Computed values

trigonal HfMoN [P3m1, trigonal] by PET-OMAD-S (machine-learned potential) => E_f -0.89 eV/atom
HfNbN2 [P-6m2] by r²SCAN => E_f -1.54 eV/atom
trigonal ScAlN₂ [P3m1, trigonal] by GGA-PBEsol => E_f -1.57 eV/atom
In2AlP3 [I-4m2] by GGA-PBE => E_f -0.36 eV/atom
tetragonal Ga₃P₂As [I-4m2, tetragonal] by r²SCAN => E_f -0.49 eV/atom
tetragonal NbRu₂Al [P4/mmm, tetragonal] by LDA => E_f -0.56 eV/atom
tetragonal Zr₃NbN₄ [P4/mmm, tetragonal] by r²SCAN => E_f -1.73 eV/atom
cubic Zn₄TeSe₃ [P-43m, cubic] by vdW-DF-cx => E_f -0.53 eV/atom
zinc-blende indium antimonide [F-43m, cubic] by GGA-PBE => E_f -0.14 eV/atom; vs experimental value: formation enthalpy = -30.5 kJ/mol (298.15 K)
tetragonal Ti₂MoCN₂ [I4mm, tetragonal] by GGA-PBE (remark: doubtful: it includes the strain energy of another functional's geometry) => E_f -1.00 eV/atom
tetragonal TiPtCoAl [P4mm, tetragonal] by GGA-PBEsol => E_f -0.71 eV/atom
trigonal Cd₂SSe [P3m1, trigonal] by LDA => E_f -0.59 eV/atom
B2 rhodium aluminide [Pm-3m, cubic] by r²SCAN => E_f -1.17 eV/atom; vs experimental value: formation enthalpy = -212.7 kJ/mol (powder, direct synthesis calorimetry)
trigonal WAlN₂ [P3m1, trigonal] by LDA (remark: doubtful: it includes the strain energy of another functional's geometry) => E_f -0.91 eV/atom
trigonal TiNbC [P3m1, trigonal] by r²SCAN => E_f -0.67 eV/atom
tetragonal LuNi₂Si₂ [I4/mmm, tetragonal] by r²SCAN => E_f -0.85 eV/atom
antiperovskite Ni₃CdC [Pm-3m, cubic] by MACE-MPA-0 (machine-learned potential) => E_f 0.03 eV/atom
V2TaNbC4 [P4/mmm] by r²SCAN => E_f -0.59 eV/atom
Cd4TeSe3 [Cm] by GGA-PBEsol => E_f -0.50 eV/atom
rhombohedral copper gallium diselenide [R-3m, rhombohedral] by WC (remark: doubtful: it includes the strain energy of another functional's geometry) => E_f -0.21 eV/atom; vs experimental value: CuGaSe2 (I-42d): formation enthalpy = -316.6 kJ/mol
AlB2N2P [I-4m2] by MACE-MPA-0 (machine-learned potential) => E_f -0.62 eV/atom
tetragonal CsN₂ [I4/mmm, tetragonal] by r²SCAN => E_f -0.23 eV/atom
Heusler LuPd2In [Fm-3m] by LDA => E_f -0.86 eV/atom
beta-MgPd3 [Pm-3m] by LDA+SOC => E_f -0.47 eV/atom
tetragonal WGeTa [I4mm, tetragonal] by GGA-PBEsol => E_f 0.01 eV/atom
Hf2ZrTiN4 [I-4m2] by WC => E_f -2.16 eV/atom
TaWC [P3m1] by GGA-PBEsol => E_f -0.39 eV/atom
rhombohedral CsO₃Cl [R3m, rhombohedral] by PBE+D3(BJ) => E_f -0.83 eV/atom; vs experimental value: formation enthalpy = -411.7 kJ/mol (298.15 K, National Bureau of Standards evaluation of thermochemical measurements)
RhCuAl2 [P4/mmm] by LDA => E_f -0.65 eV/atom
trigonal Sn₃Se₂Te [P-3m1, trigonal] by LDA => E_f -0.38 eV/atom
CoAs [P63/mmc] by GGA-PBE (remark: doubtful: it includes the strain energy of another functional's geometry) => E_f -0.23 eV/atom; vs experimental value: CoAs (Pnma): formation enthalpy = -56.9 kJ/mol
tetragonal V₃NbN₄ [P4/mmm, tetragonal] by r²SCAN => E_f -1.11 eV/atom